Simulation summary

Crystal	Space group	Case	measured	Method	Remark	Result
Sn3SSe5	R3, no. 146	two-dimensional structure, 2 layers	-	r²SCAN	doubtful	electron affinity (EA) 5.25 eV
ordered Ta0.25Nb0.75	Fm-3m, no. 225	(110) face, 4.6 Å film	-	PET-OMat-S (machine-learned potential)	-	surface energy per unit area 2.12 J m⁻²
ordered Al0.25Ga0.75P	P-43m, no. 215	Fe dopant on an Al site, 1 in 4	-	WC	doubtful: the moment doesn't fit the electron count, so bands are partly filled on this k-mesh	total magnetic moment per cell 3.889 μB; max. atomic spin moment m_s 2.724 μB
YAlSi	Cmcm, no. 63	-	-	PBEsol	-	DOS within ~0.2 eV of E_F 0.281 states/eV per atom
FeCoNi	-	(010)-oriented film, about 9 Å thick (on the ordered crystal's own axes), with Ru for the outermost Fe	-	PBEsol	-	DOS within ~0.2 eV of E_F 1.378 states/eV per atom; spin polarisation near the Fermi level -35.99 %; max. atomic spin moment m_s 2.597 μB
Ti2Ag	I4/mmm, no. 139	Mg dopant on an Ag site, 1 in 9	-	PET-OMAD-S (machine-learned potential)	-	substitution energy 0.28 eV
KNaNiF6	F-43m	-	-	PBE+U	-	calculated E_g 2.23 eV
ordered Sc0.5Al0.5N	P3m1, no. 156	C dopant on a N site (site 2 of 6), 1 in 18	-	r²SCAN	-	a 3.299 Å; lattice constant c 15.88 Å; average of the 4 shortest interatomic distances from the doping site 2.070 Å; relative variation of the volume per atom 0.763 %
epsilon-Ti2N	P4_2/mnm, no. 136	-	volume 12.37 Å³/atom (diffraction)	PET-MAD-S 1.6 (machine-learned potential)	-	V/N 12.3 A^3/atom
ordered In0.25Al0.75N	P3m1, no. 156	(11-20) face, 8.0 Å film	-	LDA	-	electron affinity (EA) 4.21 eV
CdZnPF	P-6m2, no. 187	-	-	PBE	-	DOS within ~0.4 eV of E_F 0.069 states/eV per atom
GeTe	-	(11-20)-oriented film, about 13 Å thick	-	PBE	-	a 4.377 Å; b-axis lattice constant 7.321 Å; mean nearest-neighbour (NN) spacing 2.809 Å; vertical distance between the top and bottom atoms 10.81 Å
4H-SnS2	P63mc	sheet, 1 layer	-	MACE-MPA-0 (machine-learned potential)	doubtful: it includes the strain energy of another functional's geometry	E_form -0.38 eV per atom
NiAl3	R-3m, no. 166	(11-20) face, 5.6 Å film	bulk NiAl3 (Pnma): band gap 0 eV (metallic, no gap)	vdW-DF-cx	-	calculated E_g 0.00 eV
In2GaP2As	Imm2, no. 44	(010) face, 18.4 Å film	-	PBEsol	-	electron affinity (EA) 4.19 eV
CuTlSe2	I-42d, no. 122	(110) face, 4.1 Å film	-	r²SCAN	-	electron affinity (EA) 4.61 eV
ZrHfTiGeO8	Pm	-	-	revPBE	-	electron effective mass m* 1.64 mₑ
Pd5TlAs	P4/mmm, no. 123	neutral Tl vacancy, 28-atom cell	-	LDA	-	DOS within ~0.4 eV of E_F 0.340 states/eV per atom
FePdSi4	R-3m, no. 166	neutral Fe vacancy, 24-atom cell	-	r²SCAN	-	mean outward displacement of first-shell atoms from the defect site -0.073 Å; maximum change in position of a host atom 0.534 Å
NbMnN	I4_1md, no. 109	-	-	PBE	-	calculated E_g 0.00 eV
ordered WS1.5Se0.5	Cm, no. 8	two-dimensional structure, 2 layers	-	PBE+D3(BJ)	doubtful	electron affinity (EA) 3.50 eV
β-ZrNCl	-	two-dimensional structure, 1 layer	bulk ZrNCl (R-3m): smallest direct gap 3.4 eV (at an unstated temperature, by optical absorption)	r²SCAN+rVV10	-	calculated direct band gap 2.454 eV
ordered Cd0.4Zn0.6S0.6Se0.4	R3m, no. 160	(11-20) face, 5.9 Å film	-	LDA	-	surface energy per unit area 0.53 J m⁻²
In3GaAl2As6	P3m1, no. 156	-	-	r²SCAN	-	a 4.150 Å; lattice constant c 20.58 Å
HfSnTe2Se2	-	two-dimensional structure	-	PBE	doubtful	work function 5.41 eV
ordered Zr0.5Ti0.5Si	Pmc2_1, no. 26	(010) face, 10.4 Å film	-	PBE	-	mean nearest-neighbour (NN) spacing 2.527 Å; slab thickness between the outermost nuclei 9.335 Å; minimum atomic pair distance r_min 2.391 Å
rh-In2O3	-	(0001) face, 9.7 Å film	In2O3 (Ia-3): electron affinity 4.5 eV	PBEsol	-	electron affinity (EA) 5.17 eV
NbMoS2Se2	P-6m2, no. 187	-	-	r²SCAN+rVV10	doubtful	DOS within ~0.4 eV of E_F 0.407 states/eV per atom
Fe4Co	C2/m, no. 12	(100) face, 17.1 Å film	-	PBEsol	-	spin polarisation near the Fermi level -5.42 %; max. atomic spin moment m_s 2.778 μB
Ti3VO8	Pm, no. 6	Cl dopant on an O site (site 3 of 8), 1 in 16	-	PBE	-	calculated width of the largest electronic gap close to E_F 2.291 eV; calculated occupied-unoccupied gap 0.102 eV
HfSi2N4	P2_1/m, no. 11	-	-	PBEsol	-	Hf–neighbour distance averaged over the 4 closest atoms 2.042 Å
ordered Mg0.8Zn0.2O	R-3m, no. 166	F dopant on an O site (site 3 of 3), 6.67% F	-	PBEsol	-	a 3.004 Å; lattice constant c 37.14 Å; average of the 6 shortest interatomic distances from the doping site 2.270 Å; relative variation of the volume per atom 2.784 %